- WMo2 in P-3m1, No. 164, +1.5% strain applied along the [0001] axis: PET-OMat-S (machine-learned potential) volume per atom 16 Å^3/atom
- ordered Sc0.5Al1.5BN3 in P3m1, No. 156: SevenNet-l3i5 (machine-learned potential) volume per atom 10 Å^3/atom
- AgBiO2 in P4mm, No. 99, at 1.5 GPa: DFT (PBE) volume per atom 16 Å^3/atom
- ordered Cd0.5Zn0.5O in R3m, No. 160: PET-OMAD-S (machine-learned potential) volume per atom 14 Å^3/atom
- HfPtS4 in P2/m, +1.5% biaxial strain in the (100) plane: PBE+D3(BJ) volume per atom 20 Å^3/atom
- NiAl5 in R-3c: DFT (PBE) volume per atom 15 Å^3/atom
- HfTi3AlN3 in P-3m1, +0.5% uniaxial strain along [0001]: DFT-LDA volume per atom 11 Å^3/atom
- Ta5NbC6 in Pmmm, No. 47, -1.5% (001) biaxial strain: PET-MAD-S 1.6 (machine-learned potential) volume per atom 11 Å^3/atom
- ordered TiPtGe0.6Si0.4 in R3m, No. 160: SevenNet-0 (machine-learned potential) volume per atom 18 Å^3/atom
- titanium mononitride, +1.5% strain applied along the [111] axis: PET-MAD-S 1.6 (machine-learned potential) volume per atom 10 Å^3/atom; vs experiment: unstrained TiN (Fm-3m): volume 9.51 Å³/atom (diffraction)
- ordered W0.875Mo0.125 in P-4m2, No. 115: PET-MAD-S 1.6 (machine-learned potential) volume per atom 16 Å^3/atom
- Al4PAs3 in Pmm2, +1% biaxial strain in the (001) plane: PET-MAD-S 1.6 (machine-learned potential) volume per atom 23 Å^3/atom
- Pb3Si3N8 in Pm, No. 6: DFT (PBE) volume per atom 14 Å^3/atom
- Cd3HgZn2Se6 in Cm, No. 8: DFT (PBE) volume per atom 28 Å^3/atom
- ordered W0.5Mo0.5O3 in Cmm2, No. 35, initial structure: Cmm2, variant 1: MACE-MPA-0 (machine-learned potential) volume per atom 15 Å^3/atom
- rock-salt ZnO in Fm-3m: revTPSS volume per atom 10 Å^3/atom; vs experiment: ZnO (P63mc): volume 11.90 Å³/atom (293 K, diffraction)
- SZO in Pnma, No. 62: MACE-MPA-0 (machine-learned potential) volume per atom 14 Å^3/atom; vs experiment: volume 13.79 Å³/atom (diffraction)
- ordered Sc0.25In0.75N in Cm, No. 8, +2.4% (001) biaxial strain: PET-OMat-S+D3(BJ) (machine-learned potential) volume per atom 16 Å^3/atom
- delafossite copper indium oxide, -3% strain applied along the [0001] axis: DFT (PBE) volume per atom 14 Å^3/atom; vs experiment: unstrained CuInO2 (R-3m): volume 13.60 Å³/atom (diffraction)
- Zr2NCl in P-6m2, No. 187: PET-OMat-S (machine-learned potential) volume per atom 15 Å^3/atom
- HfIr3Rh3As4 in Amm2, No. 38, -1% (100) biaxial strain: rev-vdW-DF2 volume per atom 16 Å^3/atom
- hexagonal close-packed aluminum: r2SCAN meta-GGA volume per atom 16 Å^3/atom; vs experiment: Al (Fm-3m): volume 16.60 Å³/atom (diffraction)
- SrPbZr2O6 in Pmm2, No. 25, +1.5% strain applied along the [010] axis: SevenNet-l3i5 (machine-learned potential) volume per atom 15 Å^3/atom
- TaCo3 in R-3m, No. 166, -1.2% (0001) biaxial strain: EAM (force field) volume per atom 12 Å^3/atom; vs experiment: unstrained TaCo3 (R-3m): volume 12.21 Å³/atom (diffraction)